First-principles data

At the PBEsol level, D022 titanium trialuminide (space group I4/mmm) (-2% uniaxial deformation along [110]) shows a total EPC strength λ of 0.153 and an electron mean free path at room temperature of 16.74 nm. At the PET-OMat-S (machine-learned potential) level, TaNbMoC2 (space group R3m) shows a lowest zone-center optical phonon frequency (negative if imaginary) of 93.59 1/cm. At the PBEsol level, B2 ZrRu (space group Pm-3m) (-3% biaxial strain in the (001) plane) shows a (ρλ)_c of 11.70 10⁻¹⁶ Ω m², a strain energy of 36.57 meV atom⁻¹ and a mean biaxial stress (tension positive) of -12.12 GPa. According to PET-OMat-S (machine-learned potential), alpha-B (space group R-3m) (-1% biaxial strain in the (0001) plane) has a κ_l,avg (300 K) of 132.1 W/m-K, a 300 K lattice thermal conductivity (LTC) transverse to the c axis of 113.0 W/m-K, a c-axis κ_lat at room temperature of 170.4 W/m-K and an average lattice thermal conductivity of the isotopically pure crystal at room temperature of 158.8 W/m-K. Experimentally, unstrained B (phase not stated) has a thermal conductivity of 27 W/(m K) (near room temperature), a thermal conductivity of 27 W/(m K) (300 K) and a thermal conductivity of 28.6 W/(m K) (polycrystal, 293 K). At the PBE0 level, LiScS2 (space group R-3m) shows a calculated E_g^dir of 4.379 eV. According to PBE, zinc-blende cadmium sulphide (space group F-43m) has a hole conductivity effective mass (directional harmonic mean) of 0.288 m₀. Measurements on CdS (P63mc) find a hole mass of 0.8 m_e (300 K). At the PET-OMAD-S (machine-learned potential) level, A15 Ta3Au shows a bulk modulus of 195 GPa. At the HSE03 level, GaAlBAs3 (space group P3m1) (under biaxial strain of +2% in the (11-20) plane) shows a calculated E_g of 0.58 eV. At the PET-MAD-S 1.6 (machine-learned potential) level, rock-salt BaSe (space group Fm-3m) (+0.5% biaxial strain in the (001) plane) shows a strain energy of 0.587 meV atom⁻¹ and a mean biaxial stress (tension positive) of 0.491 GPa. At the r2SCAN level, Rb2PtC2 (space group P-3m1) shows a cell volume per atom of 26.3 Å^3/atom. In experiments on it, the volume is 26.08 Å³/atom (diffraction). At the PBEsol level, phi-AgIn2 (space group I4/mcm) (under biaxial strain of -1% in the (001) plane) shows an intrinsic resistivity at 300 K of 9.6 uOhm cm. According to vdW-DF-cx, gamma-titanium aluminide (at a pressure of 4 GPa) has a cell volume per atom of 15.4 Å^3/atom. According to HSE06@PBE, zinc-blende ZnTe (under biaxial strain of +0.8% in the (001) plane) has a calculated E_g of 2.15 eV. In experiments on unstrained ZnTe (F-43m), the band gap is 2.26 eV (298 K). At the SCAN level, Au (gold) (space group Fm-3m) shows a cell volume per atom of 17.1 Å^3/atom. Experiment gives it a volume of 16.96 Å³/atom (diffraction). According to PET-OMat-S (machine-learned potential), θ-tantalum mononitride (remark: without LO-TO splitting) has an ω_max(Γ) of 530 1/cm. According to MACE-MPA-0 (machine-learned potential), CuAl4 (space group I4/m) has a cell volume per atom of 15.4 Å^3/atom. According to PET-MAD-S 1.6 (machine-learned potential), HgBe2P2 (space group P-3m1) has an elastic stiffness constant C11 of 136.8 GPa, an elastic stiffness constant C12 of 65.73 GPa, an elastic stiffness constant C13 of 51.88 GPa, an elastic stiffness constant C33 of 105.8 GPa and an elastic stiffness constant C44 of -56.99 GPa. At the PBE level, smithsonite (zinc carbonate) shows a cell volume per atom of 9.8 Å^3/atom. Measurements on ZnCO3 (R-3c) find a volume of 9.39 Å³/atom (diffraction). According to r2SCAN, Nb3Ru2Al (space group P4/mmm) has a density of states within about 0.2 eV of the Fermi energy of 0.674 states/eV per atom, an unscreened plasma energy averaged over polarisation directions of 4.333 eV, a basal-plane Drude plasma energy ħω_p of 5.014 eV, a c-axis Drude plasma frequency of 2.463 eV, a mean ρ_0 × λ over crystal directions of 12.09 10⁻¹⁶ Ω m² and an ab-plane ρ × λ of 9.134 10⁻¹⁶ Ω m². According to PBEsol, B2 TiRu (space group Pm-3m) has an intrinsic resistivity at 300 K of 5.1 uOhm cm. According to PBEsol, cassiterite (stannic oxide) (+1% uniaxial deformation along [001]) (remark: without LO-TO splitting) has an ω_max(Γ) of 731 1/cm. When unstrained SnO2 (rutile, P42/mnm) is measured, the highest zone-centre phonon is 776 cm⁻¹ (single crystal, B2g, Raman). According to r2SCAN, Ga2AlN3 (space group P3m1) has a cell volume per atom of 11.1 Å^3/atom. According to r2SCAN, HfWTiC (space group P-6m2) has a cell volume per atom of 15.1 Å^3/atom. According to PBEsol, nitratine (sodium nitrate) has an E_form of -1.06 eV per atom. Measurements on NaNO3 (R-3c) find a formation enthalpy of -467 kJ/mol (298 K). According to PBEsol, rock-salt PbSe (space group Fm-3m) (+4.5% uniaxial strain along [001], other dimensions held) has a strain energy of 20.24 meV atom⁻¹ and a uniaxial stress (+ tensile, − compressive) of 4.672 GPa. At the PBEsol on HSE06 bands+SOC level, InB3N4 (space group P-43m) (under biaxial strain of +0.75% in the (001) plane) shows an orientation-averaged electron mobility at room temperature of 109.8 cm² V⁻¹ s⁻¹, a directionally averaged electron mobility in the plane of the applied strain at room temperature of 146.9 cm² V⁻¹ s⁻¹ and an out-of-plane component of the electron mobility μ_n under in-plane strain (300 K) of 35.52 cm² V⁻¹ s⁻¹. At the PBE level, hcp rhenium (under biaxial strain of -1.5% in the (10-10) plane) shows a cell volume per atom of 14.7 Å^3/atom. As measured, unstrained Re (P63/mmc) has a volume of 14.71 Å³/atom (diffraction). According to GLLB-SC, half-Heusler HfPdSn (space group F-43m) has a calculated E_g^dir of 1.367 eV. At the MACE-MPA-0 (machine-learned potential) level, InAlO3 (space group R3m) (under biaxial strain of +1.2% in the (0001) plane) shows a strain energy of 3.173 meV atom⁻¹ and a mean biaxial stress (tension positive) of 3.694 GPa. At the PBEsol level, Ta2NbCN2 (space group Amm2) shows a calculated E_g of 0.00 eV. At the PBE level, NbP (niobium phosphide) (space group Cmcm) shows a cell volume per atom of 15.5 Å^3/atom. At the PBEsol level, In (indium) (space group I4/mmm) (under biaxial strain of +1% in the (110) plane) shows an intrinsic resistivity at 300 K of 7.6 uOhm cm. In experiments on unstrained In (I4/mmm), the resistivity is 8.33 μΩ cm (273 K, printed as conductivity).